DFT results

Hf3NiPt2 in Cmcm, (001) facet, non-spin-polarized / r²SCAN / WF: 4.21 eV
ErScNi in Pm, (010) facet, non-spin-polarized / r²SCAN / surface energy per unit area: 1.30 J/m^2
TiO2 in C2/m / r²SCAN / formation energy: -3.30 eV per atom; vs measured: TiO2 (phase not stated): formation enthalpy = -944 kJ/mol (298 K)
FeB2 in Pmmn, (110) surface, slab: large / r²SCAN / DFT-r2SCAN adsorption energy of atomic hydrogen: -0.88 eV
AgBe6Au11O24 in P-1 / r²SCAN / clamped-ion permittivity ε∞ computed with the r2SCAN functional: 6.35
Na3LiW2Mo4Se8 in P-1 / r²SCAN / volumetric mass density: 6.65 g cm⁻³ / atomization energy per atom: 4.33 eV per atom
Mn2Rh3Sb in P-3m1 / r²SCAN / volumetric mass density: 9.98 g cm⁻³ / decomposition energy (negative if stable): 13 meV atom⁻¹ / atomization energy per atom: 4.74 eV per atom / electronic DOS g(EF): 0.21 per eV per atom
CoNiSi2 in P21, neutral Si vacancy / r²SCAN / E_vac (most electronegative element): 0.28 eV / change in total supercell magnetisation on introducing a vacancy: 0.00 μ_B
Ag4Be8Si3O16 in P-3m1, neutral V_O center, O-rich / HSE06 / defect formation energy: 4.51 eV
GeS2 in I-43m / HSE06 / calculated smallest direct gap: 3.73 eV
ordered Sr0.5Ca0.5HfO3 in R-3, (0001) facet / the study of adsorption in HSE06+D4 (starting from r2SCAN's structures) / E_ads(F) from HSE06+D4: 1.56 eV
SnGe2 in I4_1/amd / r²SCAN / formation energy: 0.05 eV per atom
NbMo7 in P4/mmm, (312) surface / r²SCAN / surface energy per unit area: 3.09 J/m^2
La3Zn22 in I4_1/amd / r2SCAN+rVV10 / bulk modulus K: 89 GPa
RaPdSi in P213 / PBEsol / formation energy: -0.67 eV per atom
Mg4Rh7As6 in Im-3m / r²SCAN / mean atomic volume: 15.5 Å3/atom; vs measured: volume = 15.43 Å³/atom (diffraction)
K6Ta5V5O28 in Cm / r²SCAN / formation energy: -2.75 eV per atom
LaP3N6 in Pa-3 / r2SCAN+U ΔSCF, scaled to measurement / est. first 4f-to-5d transition energy of Ce(III) in absorption: 3.97 eV
MgBe3Se4 in Pm / r2SCAN+rVV10 / formation energy: -1.00 eV per atom
fluorite-type NiSi2 / LDA / net magnetic moment μ: 0.00 μB per atom
ZnFe2(SeO4)4 in P-1 / r2SCAN+U / formation energy: -1.02 eV per atom
LaAsS in Pnma, (100) facet / r²SCAN / surface energy per unit area: 0.53 J/m^2
MgGaAlO4 in Imma, (110) facet, against: water / r²SCAN / semilocal IP: 6.64 eV / E_vac − E_CBM (semilocal DFT): 2.45 eV
K2CdThS4 in P2/m / r²SCAN / formation energy: -1.64 eV per atom
MgZn2Te3 in I-4m2 / r2SCAN+rVV10 / ionisation energy of a hydrogen-like donor: 23.9 meV / orbit radius of a donor electron in the hydrogenic model: 32.5 angstrom / total (electronic + ionic) dielectric constant ε0 for screening of a point charge: 9.3
BaAg3Al2 in Cmcm / r²SCAN / formation energy: -0.29 eV per atom
Hf3AlC in Pm-3m / r²SCAN / volumetric mass density: 10.85 g cm⁻³ / decomposition energy (negative if stable): 140 meV atom⁻¹ / atomization energy per atom: 6.60 eV per atom / electronic DOS g(EF): 0.45 per eV per atom
Cu3MnS4 in P-43m / r²SCAN / formation energy: -0.47 eV per atom
cubic quadruple perovskite CaMn7O12 / r²SCAN / G: 91 GPa / tensile modulus: 238 GPa
SbSe2 in Cmc21 / r2SCAN+rVV10 / formation energy: -0.24 eV per atom
ScHf6N9 in P-31m / r²SCAN / bulk modulus K: 171 GPa
YBiO4 in Pbcm / HSE06+D3 / calculated smallest direct gap: 2.61 eV / calculated band gap including spin-orbit coupling: 2.65 eV / volumetric mass density: 7.94 g cm⁻³ / decomposition energy (negative if stable): -2 meV atom⁻¹